First-principles data

Crystal & Space group & Case & lab value & Functional & Remark & Result \\
\hline
CeNiSn & P63/mmc, #194 & - & CeNiSn (Pnma): volume = 21.77 Å³/atom (diffraction) & PBEsol & - & volume 21.1 Å³ per atom \\
Mo2S6W & Cm, #8 & uniaxially strained by +1.5% along [010] & - & GFN1-xTB (tight binding) & doubtful: it relaxed to a cell whose proportions differ from the given one's by over 8% & volume 17.5 Å³ per atom \\
CdCu2O3 & P3m1, #156 & (0001)-plane biaxial strain: -1.6% & - & SevenNet-l3i5 (machine-learned potential) & - & volume 13.2 Å³ per atom \\
Al2GaN6Sc3 & Cm, #8 & +1.12% [100]/[001] shear strain & - & PBEsol & - & electron effective mass 1.05 electron masses \\
SnSiAs2 & P3m1 & - & - & RPBE & - & density of states within about 0.2 eV of the Fermi level 0.394 states/eV per atom; mean Fermi velocity 5.664 10⁵ m/s \\
Cd2Cl3P3Ti2 & C2/m, #12 & - & - & SevenNet-0+D3(BJ) (machine-learned potential) & - & volume 19.3 Å³ per atom \\
AgInSSe & Cc, #9 & - & - & PBEsol & - & formation energy -0.40 eV per atom \\
CuPt-ordered InGaSb2 & R3m & -1.2% biaxial strain in the (0001) plane & - & PET-OMat-S (machine-learned potential) & - & energy relative to the unstrained cell 2.666 meV/atom; mean in-plane stress, positive in tension -1.067 GPa \\
RbGaCuN2 & P-4m2 & +3% uniaxial strain along [001] & - & PBE & - & density of states within about 0.2 eV of the Fermi level 0.808 states/eV per atom; energy relative to the unstrained cell 3.891 meV/atom; uniaxial stress, positive in tension 1.923 GPa \\
GePdPtSi & Pmn21, #31 & with the lattice vectors of PdNiGeSi & - & PBE & - & mean distance to the nearest neighbour 2.441 Å; mean distance from the Pt site to its 9 nearest neighbours 2.605 Å \\
Al4Sb3P & P-43m & +1% uniaxial strain along [111] & - & WC & - & volume 27.4 Å³ per atom \\
CoNiRu2Si8 & R3m, #160 & - & - & RPBE & - & density of states within about 0.4 eV of the Fermi level 0.363 states/eV per atom \\
CuTa & C2/m, #12 & - & - & PET-OMat-S (machine-learned potential) & - & volume 15.4 Å³ per atom \\
CoNiSe2 & P-3m1, #164 & at a pressure of 2.5 GPa & - & r2SCAN & - & density of states within about 0.2 eV of the Fermi level 0.751 states/eV per atom; mean Fermi velocity 3.463 10⁵ m/s \\
GeN2OSi & P21, #4 & - & - & LDA & doubtful & hole mass (harmonic mean over directions) 2.012 m_e \\
GaO6Sc3 & R-3, #148 & - & - & PBE & - & energy relative to the R3 order -5.307 meV/atom \\